Q: What does OFR2 give for barium zirconate (space group R-3c)?
A: The calculated width of the largest electronic gap close to E_F is 3.271 eV and the calculated E_gap (HOMO-LUMO) is 3.271 eV.
Experimentally, BaZrO3 (perovskite, Pm-3m) has a band gap of 5.0 eV (powder, optical spectroscopy).

Task: estimate the PBE0 result for Zn substituting for Ga (site 1 of 2) in MnGa2S3Te (space group P1) (1 in 10) (remark: doubtful).
Answer: calculated width of the largest electronic gap close to E_F 1.647 eV

Task: estimate the HSE result for Cu2CrGaO4 (space group C2/m).
Answer: calculated width of the largest electronic gap close to E_F 2.856 eV, calculated E_gap (HOMO-LUMO) 2.856 eV and largest on-site spin moment 2.612 Bohr magnetons
Experimentally, CuGa0.5Cr0.5O2 (alloy, rhombohedral delafossite, R-3m) has an optical gap of 3.13 eV (film, 300 K, UV-Vis transmittance).

Q: What does BEEF-vdW give for Ag at the Cu position in cubic copper nitride (1 in every 24 substituted)?
A: The calculated width of the largest electronic gap close to E_F is 0.330 eV and the calculated E_gap (HOMO-LUMO) is 0.330 eV.
In the lab, undoped Cu3N (Pm-3m) shows a band gap of 1.75 eV.

Q: What does r2SCANh give for K at the Cs position in Cs2Po2Zn (space group C2/c) (1 in every 12 substituted)?
A: The calculated width of the largest electronic gap close to E_F is 2.253 eV and the calculated E_gap (HOMO-LUMO) is 2.253 eV.

Task: estimate the HSE result for HP-Bi2O3 (space group P31c).
Answer: calculated width of the largest electronic gap close to E_F 2.738 eV and calculated E_gap (HOMO-LUMO) 2.738 eV
As measured, Bi2O3 (P21/c) has a band gap of 2.8 eV (approximate).

Task: estimate the r2SCANh result for Cs substituting for Rb in RbTbS2 (space group R-3m) (1 in 7) (remark: doubtful: the k-points may have missed a band edge, or a crossing of bands).
Answer: calculated width of the largest electronic gap close to E_F 3.652 eV and calculated E_gap (HOMO-LUMO) 3.652 eV

Q: What does HSE give for Cd at the Al position in ordered CuGa0.5Al0.5Se2 (space group I-42m) (1 in every 5 substituted)?
A: The calculated width of the largest electronic gap close to E_F is 1.346 eV and the calculated E_gap (HOMO-LUMO) is 0.000 eV.
When undoped CuGa0.5Al0.5Se2 (alloy) is measured, the band gap is 2.21 eV (single crystal, 10 K, from A exciton series, wavelength-modulated reflectivity).

Task: estimate the rev-vdW-DF2 result for Pt at the In position in InSiTe3 (space group P-31m) (1 in every 6 substituted).
Answer: calculated width of the largest electronic gap close to E_F 0.215 eV and calculated E_gap (HOMO-LUMO) 0.000 eV

Task: estimate the r²SCAN result for V substituting for W in BaWO4 (space group C2/c) (1 in 4).
Answer: calculated width of the largest electronic gap close to E_F 3.804 eV and calculated E_gap (HOMO-LUMO) 0.155 eV

Task: estimate the r2SCAN+D3(BJ) result for Y at the La position in CaF6LaNa (space group P3) (1 in every 6 substituted).
Answer: calculated width of the largest electronic gap close to E_F 7.483 eV and calculated E_gap (HOMO-LUMO) 7.483 eV

Task: estimate the HSE result for Te at the S position (site 1 of 3) in ordered Cd0.625Zn0.375S0.375Se0.625 (space group P3m1) (1 in every 9 substituted).
Answer: calculated width of the largest electronic gap close to E_F 1.603 eV and calculated E_gap (HOMO-LUMO) 1.603 eV

Task: estimate the HSE result for β-ZnP2 (space group P21/c).
Answer: calculated width of the largest electronic gap close to E_F 1.494 eV and calculated E_gap (HOMO-LUMO) 1.494 eV
When ZnP2 (P21/c) is measured, the band gap is 1.6 eV (beta, monoclinic, exciton optical spectroscopy).

Q: What does TASK give for 4H-zinc sulfide?
A: The calculated width of the largest electronic gap close to E_F is 3.869 eV and the calculated E_gap (HOMO-LUMO) is 3.869 eV.
As measured, it has a band gap of 3.85 eV (4H).

Task: estimate the HSE result for In at the Pb position in F3FrPb (space group R3c) (1 in every 6 substituted).
Answer: calculated width of the largest electronic gap close to E_F 2.250 eV, calculated E_gap (HOMO-LUMO) 1.073 eV, net magnetic moment of the simulation cell (spin only) 1 Bohr magnetons and largest on-site spin moment 0.465 Bohr magnetons

Q: What does HSE give for a neutral vacancy on the F sublattice (3-fold site) in CsF4Mn (space group P4/n) (24-atom supercell)?
A: The calculated width of the largest electronic gap close to E_F is 2.913 eV, the calculated E_gap (HOMO-LUMO) is 2.913 eV, the net magnetic moment of the simulation cell (spin only) is 17 Bohr magnetons and the largest on-site spin moment is 4.323 Bohr magnetons.

Task: estimate the DD-r2SCANH result for Zn at the Nb position in ilmenite lithium niobate (12.5% Zn-doped) (remark: doubtful).
Answer: calculated width of the largest electronic gap close to E_F 3.068 eV
Experimentally, undoped LiNbO3 (R3c) has an optical gap of 3.83 eV (optical absorption).

Q: What does HSE give for Cd at the Hg position (site 2 of 2) in ordered Mg0.25Hg0.5Zn0.25S (space group P3m1) (25% Cd-doped)?
A: The calculated width of the largest electronic gap close to E_F is 1.489 eV and the calculated E_gap (HOMO-LUMO) is 1.489 eV.

Q: What does r²SCAN give for Rb2NiCl5 (space group I4mm)?
A: The calculated width of the largest electronic gap close to E_F is 0.768 eV and the calculated E_gap (HOMO-LUMO) is 0.768 eV.

Task: estimate the r²SCAN result for BeK4P2 (space group R-3m).
Answer: calculated width of the largest electronic gap close to E_F 1.549 eV and calculated E_gap (HOMO-LUMO) 1.549 eV

Q: What does r2SCANh give for H at the O position (site 3 of 8) in silica (space group P1) (1 in every 32 substituted) (remark: doubtful)?
A: The calculated width of the largest electronic gap close to E_F is 3.402 eV.
Experiment gives undoped SiO2 (amorphous) a band gap of 8.9 eV (approximate).

Task: estimate the B3LYP result for a neutral Sr vacancy in SrI4 (space group P-1) (30-atom cell).
Answer: calculated width of the largest electronic gap close to E_F 1.737 eV

Task: estimate the r²SCAN result for neutral Mo on the W site in Mo2Te6W (space group P-6m2) (36-atom supercell).
Answer: calculated width of the largest electronic gap close to E_F 0.979 eV and calculated E_gap (HOMO-LUMO) 0.979 eV

Task: estimate the MN12-SX result for neutral Cd on the Hg site in Cd4HgSe6Zn (space group P3m1) (48-atom supercell).
Answer: calculated width of the largest electronic gap close to E_F 1.152 eV and calculated E_gap (HOMO-LUMO) 1.152 eV

Q: What does HSE give for B at the Si position (site 3 of 7) in GeSi5 (space group Pmm2) (10% B-doped)?
A: The calculated width of the largest electronic gap close to E_F is 0.561 eV and the calculated E_gap (HOMO-LUMO) is 0.000 eV.

Task: estimate the r2SCAN+rVV10 result for a neutral F interstitial in CdFe2O4 (space group I41/amd) (28-atom cell).
Answer: calculated width of the largest electronic gap close to E_F 0.401 eV and calculated E_gap (HOMO-LUMO) 0.401 eV
When CdFe2O4 (Fd-3m) is measured, the band gap is 2.3 eV (n-type).

Task: estimate the r2SCAN+D3(BJ) result for N at the O position (site 1 of 3) in K2O5S2 (space group P2_1/m) (1 in every 20 substituted).
Answer: calculated width of the largest electronic gap close to E_F 2.460 eV and calculated E_gap (HOMO-LUMO) 1.044 eV

Task: estimate the HSE result for a neutral Pb-on-Se antisite in Pb7S2Se2Te3 (space group P-1) (28-atom cell).
Answer: calculated width of the largest electronic gap close to E_F 0.303 eV and calculated E_gap (HOMO-LUMO) 0.000 eV

Task: estimate the PBEsol+D3(BJ) result for a neutral Li vacancy in Cs2LiPO4 (space group Cmc21) (32-atom cell).
Answer: calculated width of the largest electronic gap close to E_F 4.623 eV and calculated E_gap (HOMO-LUMO) 0.000 eV

Task: estimate the PBE0 result for a neutral vacancy on the Au sublattice in AuKPRb (space group Amm2) (32-atom supercell) (remark: doubtful).
Answer: calculated width of the largest electronic gap close to E_F 1.205 eV and calculated E_gap (HOMO-LUMO) 1.205 eV

Q: What does HSE give for Nb substituting for W in a sheet of WMoSSe3 (1 in 6) (remark: doubtful: the k-mesh, or the interpolation on it, may be too coarse)?
A: The calculated width of the largest electronic gap close to E_F is 1.906 eV.

Q: What does r2SCAN+rVV10 give for calcium molybdate (space group I4_1/amd)?
A: The calculated width of the largest electronic gap close to E_F is 4.184 eV and the calculated E_gap (HOMO-LUMO) is 4.184 eV.
In the lab, CaMoO4 (tetragonal scheelite, I41/a) shows a band gap of 4.5 eV (single crystal, optical absorption).